First-principles data

Formula; Space group; System; Functional; Remark; Result; measured
Ga₂Al₄AsPSb₄; P3m1, no. 156; -2.4% biaxial strain in the (0001) plane, other dimensions held; PBE; -; calculated direct band gap 0.180 eV; -
MgZn₃O₄; Pm, no. 6; at 2 GPa; r²SCAN; -; calculated energy band gap 1.78 eV; MgZn3O4 (alloy, P63mc): band gap 3.83 eV (film, optical absorption)
Zn2InAl3O8; Cm; -; MACE-MPA-0 (machine-learned potential); without LO-TO splitting; highest optical phonon frequency at Γ 798 1/cm; -
FeCo₆Pt; P4/mmm, no. 123; -; PET-OMat-S (machine-learned potential); -; softest optical mode frequency at q = 0 (negative if unstable) 117.7 1/cm; -
NaAgSe; P4/nmm, no. 129; -; MACE-MPA-0 (machine-learned potential); -; softest optical mode frequency at q = 0 (negative if unstable) 62.44 1/cm; -
HfTiN2; P-6m2; -1% uniaxial strain along [1-100]; PBE; -; volume per atom 10.7 Å³ per atom; -
BaPbSn₂O₆; P4/mmm, no. 123; on the lattice of BaPbTi2O6; r²SCAN; -; me* 0.30 m₀; -
In₃GaP₄; Cm, no. 8; +1% uniaxial strain along [001]; LDA; -; calculated direct band gap 0.381 eV; In0.75Ga0.25P (P63mc): band gap 1.6 eV (nanostructure, 10 K, photoluminescence assigned to band-to-band emission)
GaAlN₂; P3m1, no. 156; +3% biaxial strain in the (0001) plane, other dimensions held; revPBE+D3(BJ); -; harmonic mean of the directional hole effective masses 0.597 m₀; -
InAl₃O₆; R3, no. 146; -; PBEsol; -; calculated direct band gap 3.500 eV; -
MnZnSSe; Cm; -; LDA; -; net spin moment 0.00 μB/atom; -
RuCoBr₆; P3̄1m, no. 162; -; PBE+D3(BJ); doubtful; "near-Fermi-level density of states (DOS, window half-width ≈ 0.2 eV) 0.465 states/eV per atom; spin polarisation of the electronic states near the Fermi level -82.81 %"; -
In₃GaTeSe₃; Pm, no. 6; -; PET-MAD-S 1.6+D3(BJ) (machine-learned potential); -; bulk modulus B 28 GPa; -
LiBiS₂; R3̄m, no. 166; -; PBEsol; -; "density 5.598 g cm⁻³; average nearest-neighbor distance 2.722 angstrom; lattice constant a 3.925 angstrom; cell length c 18.68 angstrom; mean distance between the bismuth site and the 6 closest atoms 2.808 angstrom"; -
AuCuO₄; Amm2, no. 38; -; optB88-vdW; -; near-Fermi-level density of states (DOS, window half-width ≈ 0.2 eV) 0.644 states/eV per atom; -
In₃PAsSb; Cm, no. 8; -3.6% biaxial strain in the (001) plane, other dimensions held; MACE-MPA-0 (machine-learned potential); -; "total energy per atom referenced to zero strain 30.78 meV/atom; mean in-plane stress σ∥ (positive = tensile) -4.857 GPa"; -
WMo2NbTe8; Pm; -; PBE+D3(BJ); -; "density 8.502 g cm⁻³; average nearest-neighbor distance 2.738 angstrom; lattice constant a 6.391 angstrom; unit-cell parameter b 3.482 angstrom; cell length c 13.11 angstrom; cell angle beta (conventional cell) 94.31 °"; -
Nb₄Te₃; R3̄m, no. 166; -; PBE; doubtful: it includes the strain energy of another functional's geometry; ΔHf 0.15 eV/atom; -
ScYAl2O6; P-3m1; -0.8% biaxial strain in the (11-20) plane; PBEsol; -; "lattice constant a 3.317 angstrom; cell length c 11.36 angstrom; density 4.319 g cm⁻³; average nearest-neighbor distance 1.912 angstrom; minimum first-shell coordination distance d_min of O 1.822 angstrom; longest center-to-vertex distance in the O coordination polyhedron 1.927 angstrom"; -
Ga3InAs4; P-43m; -; PET-OMAD-S (machine-learned potential); -; "G_Hill 32.52 GPa; VRH Young's modulus 82.47 GPa; elastic tensor component C11 87.73 GPa; elastic tensor component C12 45.06 GPa; elastic tensor component C44 43.13 GPa; Poisson's ratio (Voigt–Reuss–Hill average) 0.268"; -
Ca₆SnSiN₂; Fm3̄m, no. 225; -; MACE-MPA-0 (machine-learned potential); -; bulk modulus B 46 GPa; -
HfTiSi₃Ge; Cm, no. 8; -; LDA; -; near-Fermi-level density of states (DOS, window half-width ≈ 0.4 eV) 0.320 states/eV per atom; -
NbW₂Mo; Cmm2, no. 35; -3% biaxial strain in the (010) plane; LDA (VWN); -; "near-Fermi-level density of states (DOS, window half-width ≈ 0.2 eV) 0.441 states/eV per atom; mean carrier speed at the Fermi energy 7.607 10⁵ m/s"; -
NaAg₃Cl₄; P4̄3m, no. 215; -; r2SCAN+D3(BJ); -; volume per atom 26.9 Å³ per atom; -
Co3InN; Pm-3m; +1% uniaxial strain along [111]; RPBE; -; net spin moment 0.60 μB/atom; -
simple cubic Sb; -; at 2 GPa; r²SCAN; -; volume per atom 28.5 Å³ per atom; Sb (Pm-3m) at ambient pressure: volume 31.55 Å³/atom (diffraction)
GdMn₂; F4̄3m, no. 216; -; LDA; not the ground state; "near-Fermi-level density of states (DOS, window half-width ≈ 0.2 eV) 1.758 states/eV per atom; spin polarisation of the electronic states near the Fermi level 29.55 %; maximum atom-resolved spin moment 6.940 μB"; -
Al₂PSb; R3m, no. 160; +1.6% biaxial strain in the (0001) plane; PBEsol; -; volume per atom 25.2 Å³ per atom; -
RbBiO₃; Pm3̄m, no. 221; -; BLYP; doubtful; near-Fermi-level density of states (DOS, window half-width ≈ 0.2 eV) 0.726 states/eV per atom; -
ScY₂AlN₄; P4̄2m, no. 111; -; PBE; -; "elastic tensor component C13 118.5 GPa; elastic tensor component C33 142.0 GPa; elastic tensor component C44 53.20 GPa; Poisson's ratio (Voigt–Reuss–Hill average) 0.368; vL (polycrystal) 6.597 km/s; vt (polycrystal) 3.015 km/s"; -
15R-SiC; -; +0.5% uniaxial strain along [0001]; GFN1-xTB (tight binding); -; me* 0.55 m₀; unstrained SiC (15R, R3m): electron mass 1 m_e
β-MnO₂; P4₂/mnm, no. 136; +1% uniaxial strain along [001]; PBEsol; -; net spin moment 0.00 μB/atom; -